Calculated properties

compound	space group	system	experiment	method	remark	calculated band-gap energy [eV]
Nb6 Pd1 Pt1	Pm-3, #200	-	-	PBEsol	-	0.00
Pb1 S2 Sn1	Amm2, #38	biaxial ε_∥ = +2%, (001) plane	unstrained Pb1 S2 Sn1 (Pnma): optical gap = 1.05 eV	HISS	doubtful: the k-points may have missed a band edge, or a crossing of bands	1.63
ordered KTa0.5Nb0.5O3	Cm, #8	-	KTa0.5Nb0.5O3 (alloy): band gap = 3.6 eV	TASK	-	3.08
Pb1 Se4 Te2 Zn5	P3m1, #156	in the unit cell of PbCd5Se4Te2	-	HSE06	doubtful: a control may not isolate what it is meant to, or may not be quite as described	0.38
Co1 Fe8	I4/mmm, #139	-	-	PBEsol	-	0.00
MoTaS4	P-6m2	-	-	LDA (VWN)	-	0.00
silver thiophosphate	Pmn21, #31	-	optical gap = 2.43 eV (at room temperature, by diffuse reflectance)	HSE06	-	2.28
LiNbO3-type zinc metagermanate	R3c, #161	pressurized to 4.5 GPa	-	LDA	-	1.96
In3 La1 Mg1 Pt1	Pmma, #51	-	-	LDA	-	0.00
Ruddlesden-Popper Ba2ZrO4	I4/mmm, #139	-	-	HSE06	-	4.63
ZrSnS2Se2	P3m1	+2.4% biaxial strain in the (0001) plane, other dimensions held	-	r²SCAN+D3(BJ)	-	0.96
Mo1 Ti2 Zn2 Zr1	Cmmm, #65	ε = +3% along [001], all other strain components zero	-	HSE06	-	0.00
C6H5BrN2	P-1, #2	pressurized to 4 GPa	-	HSE06+D3	-	2.80
Ca1 Cl6 Cs1 Sb1	P312, #149	biaxial ε_∥ = +1%, (0001) plane	-	HSE06	-	4.44
2H-YCuO2	P63/mmc	+2.4% biaxial strain in the (10-10) plane	unstrained YCuO2 (phase not stated): optical gap = 3.5 eV	LDA	-	2.48
GaBAs2	P-4m2	-	-	M05-2X	-	3.50